Simulation summary

Compound, Space group, System, Theory, Work function [eV], measured
alpha-MgNa₂Pb, -, "(101̄0) slab, terminated by half a plane of Mg over Na₂Pb", r2SCAN, 2.89, -
Co₂La₄Sn₅, C2/m, "(2 0 1̄) slab, terminated by La over CoSn", r2SCAN, 1.96, -
Ca₃N₂Sn₃Sr₄, Cmmm, "(0 1 0) slab, terminated by Sn over Sr", r2SCAN, 3.26, -
SrAu2Ge2, I4/mmm, "(001) surface, ending in Ge over 2 Au", r2SCAN, 4.54, -
LaAuBi2, P4/nmm, "(101) surface, ending in Bi over AuBi", r2SCAN+rVV10, 4.11, -
GaNi₂O₄, Fd3̄m, "(1 1 0) slab, terminated by NiO₂ over NiGaO₂", r2SCAN, 6.08, -
A15 Nb3Pt, Pm-3n, "(111) surface, ending in 3 Nb over Pt", r2SCAN, 3.79, -
Ag₂Sr₅Zn, I4/mcm, "(0 0 1) slab, terminated by 2 Sr over SrAg₂", r2SCAN, 2.63, -
C40 Si₂V, -, "(101̄1) slab, terminated by Si over VSi", r2SCAN, 4.64, Si2V (P6222): work function 3.2 eV (298 K)
GaLaN, R3̄m, "(101̄1) slab, terminated by Ga over N", r2SCAN, 3.68, -
As₄Ca₃, Fdd2, "(1 3 0) slab, terminated by half a plane of As over 2 Ca (out of 3 Ca) and 2 As", r2SCAN+rVV10, 3.87, -
FeGa₃Ge₂Y₃, P6̄2m, "(112̄0) slab, terminated by Ga over 2 Y", r2SCAN, 2.79, -
BCu₂S₃, Cc, "(0 1 0) slab, terminated by BS₂ over Cu", r2SCAN, 5.85, -
C14 Mn₂Ta, -, "(101̄0) slab, terminated by half a plane of Mn over 2 Mn and 2 Ta", r2SCAN, 4.17, -
bcc Au, -, "(1 0 0) slab, terminated by half a plane of Au over Au", r2SCAN, 4.97, Au (Fm-3m): work function 5.22 eV ((100) face)
GeRh₃Y₂, R3̄m, "(011̄2) slab, terminated by half a plane of RhGe over Y", r2SCAN, 3.66, -
As₄Hf₂Pd₄Ti, Pm, "(1 0 0) slab, terminated by Ti over Pd", r2SCAN, 3.41, -
Fe₂Si₂Tm, I4/mmm, "(1 0 1) slab, terminated by half a plane of Tm over Fe", r2SCAN, 3.40, -
AuY₃, Pnma, "(1 0 0) slab, terminated by 2 Y over Au", r2SCAN, 2.86, -
PdSr₂, Pnma, "(1 0 0) slab, terminated by Sr over Sr and Pd", r2SCAN, 2.59, -
DyLiSn, P6₃mc, "(0001) slab, terminated by half a plane of Dy over 3 Li", r2SCAN, 2.18, -
SrBe13, Fm-3c, "(100) surface, ending in Sr over 2 Be", r2SCAN, 1.91, -
IrO₄Ru, Cmmm, "(0 1 0) slab, terminated by O over RuIrO₂", r2SCAN, 5.59, -
Fe₄NdSb₁₂, Im3̄, "(1 1 1) slab, terminated by NdSb₃ (out of NdSb₆) over 3 Sb", r2SCAN, 4.29, -
TaRuAs, F-43m, "(111) surface, ending in As over Ru", r2SCAN, 5.03, -
La2NiGa12, P4/nbm, "(100) surface, ending in 4 Ga over 2 Ga", r2SCAN, 4.20, -
Ca₃In₄Ni₄, I4̄3m, "(1 1 0) slab, terminated by half a plane of Ca over In", r2SCAN, 2.86, -
Co₂Sn₈Sr, Cccm, "(1 1 0) slab, terminated by Sr over 2 Sn", r2SCAN, 3.78, -
CuGeZr, Pnma, "(1 0 0) slab, terminated by Zr over Cu", r2SCAN, 2.78, -
CdCu₄Ho, F4̄3m, "(1 1 1) slab, terminated by Ho over Cu", r2SCAN, 3.28, -
Co7Ge4, P-6m2, "(10-10) surface, ending in 4 Co over Co2Ge2", r2SCAN, 4.93, -
half-Heusler MgNiBi, F-43m, "(100) surface, ending in Ni over MgBi", r2SCAN, 4.03, -